Calculated properties

With r2SCAN+D4, we obtain for livingstonite (HgSb4S8) a volume of 24.3 Å³/atom. Experimentally, it has a volume of 24.23 Å³/atom (diffraction). With DFT (PBE), we obtain for spinel-type potassium tetracyanocadmate an elastic constant C33 of 20.3 GPa, an elastic constant C44 of 3.0 GPa and an elastic constant C66 of 3.0 GPa. Calculations on Ni (Fm-3m) with r2SCAN+D3 yield an elastic constant C33 of 324 GPa, an elastic constant C44 of 156 GPa and an elastic constant C66 of 156 GPa. As measured, Ni (Fm-3m) has a C44 of 123 GPa (single crystal, mean of published measurements). With PBE+D3, we obtain for L12 Cu3Au (Pm-3m) a bulk modulus of 167 GPa. Experimentally, Cu3Au (Pm-3m) has a bulk modulus of 152 GPa. Calculations on 3C-aluminum nitride with r2SCAN+D3 yield a volume of 10.3 Å³/atom. In the lab, AlN (P63mc) shows a volume of 10.43 Å³/atom (diffraction). Calculations on orthorhombic calcium silicon nitride with LAK yield an energy of formation of -1.35 eV/atom. Calculations on gamma titanium aluminide with rev-vdW-DF2 yield a lattice constant a of 2.807 Å and a lattice constant c of 4.061 Å. When TiAl (tetragonal P4/mmm) is measured, a = 2.826, c = 4.074 Å (phase in multiphase Dy-doped Ti-Al alloy, XRD Rietveld refinement). With DFT (r2SCAN), we obtain for cadmium silicon phosphide chalcopyrite (remark: without LO-TO splitting) a top optical phonon of 478 cm-1. With DFT (PBEsol), we obtain for O29 W10 (P2/m) a lattice constant a of 12.078 Å, a lattice constant b of 3.785 Å and a cell angle β of 94.44 degrees. Experimentally, O29 W10 (P2/m) has a = 12.08, b = 3.782, c = 23.62 Å (polycrystal, powder X-ray diffraction, on the paper's own axes). With r2SCAN+D3, we obtain for beta-cobalt aluminide a bulk modulus of 186 GPa. In the lab, it shows a bulk modulus of 162 GPa (CsCl type). With BLYP, we obtain for 2-MnP4 (P-1) a volume of 15.6 Å³/atom. In the lab, it shows a volume of 14.61 Å³/atom (diffraction). Calculations on barium copper sulfur fluoride (P4/nmm) with r2SCANh yield a volume of 19.0 Å³/atom. Calculations on thallium selenoiodide (P4/mnc) with PBE0 yield a calculated least direct gap of 2.86 eV. As measured, Tl6SeI4 (P4/mnc) has a band gap of 1.86 eV (tetragonal, direct). Calculations on Y3Ga5O12 garnet with DFT (LDA) (remark: of the electrons alone, at long wavelengths) yield a refractive index of 2.04 and a birefringence of 0.000. In experiments on Y3Ga5O12 (Ia-3d), the refractive index is 1.93 (single crystal, at 633 nm). With hybrid DFT (HSE06), we obtain for cubic rubidium calcium fluoride a volume of 18.0 Å³/atom. In the lab, it shows a volume of 17.56 Å³/atom (diffraction). With hybrid DFT (HSE06), we obtain for corundum-type Mg4Ta2O9 a calculated band gap of 6.02 eV.